First-principles data

HfBiTe, nanosheet; DFT-LDA; work function 4.88 eV
cubic Nb6TlIn [Pm-3], 1:1 superlattice; r2SCAN meta-GGA; density of states within about 0.4 eV of the Fermi level 1.256 states/eV per atom
orthorhombic ordered AlSb0.5As0.5 [Cmmm], 1:1 superlattice; PET-OMAD-S (machine-learned potential); transverse speed of sound in a polycrystal 2.270 km/s; elastic Debye temperature 252.3 K
WRe4Al [F-43m]; r²SCAN+SOC; calculated band gap 0.00 eV
SnZnS2, nanosheet; HISS (remark: doubtful); electron affinity 3.09 eV
tetragonal B2AsP [P-4m2], 3:3 superlattice; DFT-LDA; hole mass (harmonic mean over directions) 0.265 m_e; median energy of the optical transitions 5.824 eV
monoclinic fergusonite LuNbO4; HSE06 hybrid DFT; density 7.699 g/cm³; mean distance to the nearest neighbour 1.938 Å; lattice constant a 6.990 Å; lattice constant b 10.87 Å; lattice constant c 5.044 Å; β of the conventional cell 131.7 °; vs observed: a = 6.981, b = 10.827, c = 5.041 Å (single crystal, single-crystal X-ray diffraction, on the paper's own axes)
orthorhombic Ti2CoRhCu2 [Amm2], 1:1 superlattice; SevenNet-0 (machine-learned potential) (remark: doubtful: it relaxed to a cell whose proportions differ from the given one's by over 8%); shear modulus (Hill average) 37.58 GPa; Young's modulus (Hill average) 104.7 GPa; highest zone-centre vibration of the computed cell 246.7 cm⁻¹; Poisson's ratio (Hill average) 0.393; longitudinal speed of sound in a polycrystal 5.191 km/s; transverse speed of sound in a polycrystal 2.179 km/s